{"compound": "hexavanadium tridecaoxide", "space_group": "C2/m, #12", "method": "r²SCAN+rVV10", "aggregate shear modulus [GPa]": 75.4, "effective isotropic Young modulus Y [GPa]": 200, "isotropic transverse contraction ratio": 0.326, "elastic stiffness c11 [GPa]": 330, "elastic stiffness c12 [GPa]": 164, "elastic stiffness c13 [GPa]": 105}
{"compound": "blythite (Mn₅Si₃O₁₂)", "method": "GGA-PBE", "aggregate shear modulus [GPa]": 46.0, "effective isotropic Young modulus Y [GPa]": 124, "isotropic transverse contraction ratio": 0.344}
{"compound": "CsCl-type cesium iodide", "method": "MS2", "aggregate shear modulus [GPa]": 7.13, "effective isotropic Young modulus Y [GPa]": 17.8, "isotropic transverse contraction ratio": 0.245, "elastic stiffness c11 [GPa]": 23.7, "elastic stiffness c12 [GPa]": 5.6, "elastic stiffness c13 [GPa]": 5.6, "experimental value": "shear modulus = 7.4 GPa (298 K, Hill average of single-crystal elastic constants, ultrasonic), Young's modulus = 18 GPa, Poisson's ratio = 0.26 (CsCl type), C11 = 27.4 GPa (at 4.2 K, on a single crystal), C12 = 7.93 GPa (single crystal, 4.2 K)"}
{"compound": "chalcopyrite copper gallium disulfide", "method": "OFR2", "aggregate shear modulus [GPa]": 36.9, "effective isotropic Young modulus Y [GPa]": 96.9, "isotropic transverse contraction ratio": 0.312, "elastic stiffness c11 [GPa]": 113, "elastic stiffness c12 [GPa]": 66.6, "elastic stiffness c13 [GPa]": 73.8}
{"compound": "hexagonal cadmium selenide", "method": "rev-vdW-DF2", "aggregate shear modulus [GPa]": 13.4, "effective isotropic Young modulus Y [GPa]": 36.8, "isotropic transverse contraction ratio": 0.372, "elastic stiffness c11 [GPa]": 66.7, "elastic stiffness c12 [GPa]": 41.4, "elastic stiffness c13 [GPa]": 34.6, "experimental value": "shear modulus = 15.3 GPa, Young's modulus = 50 GPa, Poisson's ratio = 0.37, C11 = 74.1 GPa, C12 = 45.2 GPa (hexagonal, single crystal, constant electric field), C13 = 39.3 GPa (hexagonal, single crystal, constant electric field)"}
{"compound": "rock-salt PbTe", "space_group": "Fm-3m", "method": "r²SCAN", "aggregate shear modulus [GPa]": 26.2, "effective isotropic Young modulus Y [GPa]": 65.2, "experimental value": "shear modulus = 22.6 GPa, Young's modulus = 54.1 GPa (300 K, ultrasonic pulse-echo)"}
{"compound": "rutile-type zinc difluoride", "method": "HSE", "aggregate shear modulus [GPa]": 38.6, "effective isotropic Young modulus Y [GPa]": 103, "isotropic transverse contraction ratio": 0.340, "elastic stiffness c11 [GPa]": 126, "elastic stiffness c12 [GPa]": 91.6, "elastic stiffness c13 [GPa]": 88.7, "experimental value": "shear modulus = 39.33 GPa (rutile, 298 K, Hill average of single-crystal constants, ultrasonic pulse), Poisson's ratio = 0.341 (rutile, 298 K, Hill average of single-crystal constants, ultrasonic pulse), C11 = 125.5 GPa, C12 = 91.8 GPa, C13 = 83 GPa"}
{"compound": "gadolinium gallium garnet (Gd₃Ga₅O₁₂)", "method": "r²SCAN", "aggregate shear modulus [GPa]": 86.5, "effective isotropic Young modulus Y [GPa]": 223, "isotropic transverse contraction ratio": 0.286, "elastic stiffness c11 [GPa]": 284, "elastic stiffness c12 [GPa]": 118, "elastic stiffness c13 [GPa]": 118, "experimental value": "shear modulus = 88.25 GPa (garnet, single crystal, 298 K, Hill average of single-crystal constants, adiabatic, ultrasonic pulse), Young's modulus = 225 GPa (garnet, single crystal, average from measured elastic constants, Brillouin scattering), Poisson's ratio = 0.28 (garnet, single crystal), C11 = 287.03 GPa (garnet, single crystal, 293 K), C12 = 114.9 GPa (ultrasonic velocities)"}
{"compound": "Pt", "space_group": "Fm-3m", "method": "GGA-PBEsol", "aggregate shear modulus [GPa]": 63.0, "effective isotropic Young modulus Y [GPa]": 176, "isotropic transverse contraction ratio": 0.398, "elastic stiffness c11 [GPa]": 356, "elastic stiffness c12 [GPa]": 254, "elastic stiffness c13 [GPa]": 254, "experimental value": "shear modulus = 64 GPa (approximate, sample dependent), Young's modulus = 172 GPa (fcc), Poisson's ratio = 0.377 (293 K), C11 = 346.7 GPa (cubic, single crystal), C12 = 251 GPa (cubic, single crystal, 298 K)"}
{"compound": "zhangpeishanite (barium fluoride chloride)", "method": "GGA-PBE", "aggregate shear modulus [GPa]": 18.0, "effective isotropic Young modulus Y [GPa]": 47.1, "isotropic transverse contraction ratio": 0.308, "elastic stiffness c11 [GPa]": 67.8, "elastic stiffness c12 [GPa]": 22.6, "elastic stiffness c13 [GPa]": 32.2, "experimental value": "C11 = 71.9 GPa (sound velocities), C12 = 28.2 GPa (sound velocities), C13 = 31.9 GPa (sound velocities)"}
{"compound": "tetragonal rutile stannic oxide", "method": "vdW-DF-cx", "aggregate shear modulus [GPa]": 86.9, "effective isotropic Young modulus Y [GPa]": 226, "isotropic transverse contraction ratio": 0.301, "elastic stiffness c11 [GPa]": 227, "elastic stiffness c12 [GPa]": 163, "elastic stiffness c13 [GPa]": 141, "experimental value": "shear modulus = 101.8 GPa (single crystal, average of measured elastic constants), Young's modulus = 263 GPa (298 K), Poisson's ratio = 0.291 (polycrystal, 293 K), C11 = 261.7 GPa (single crystal), C12 = 177.2 GPa (single crystal), C13 = 155.5 GPa (cassiterite (rutile structure), 298 K)"}
{"compound": "C15 yttrium dialuminide", "method": "r²SCAN+rVV10", "aggregate shear modulus [GPa]": 69.7, "effective isotropic Young modulus Y [GPa]": 165, "isotropic transverse contraction ratio": 0.183, "elastic stiffness c11 [GPa]": 192, "elastic stiffness c12 [GPa]": 34.0, "elastic stiffness c13 [GPa]": 34.0, "experimental value": "C11 = 171 GPa"}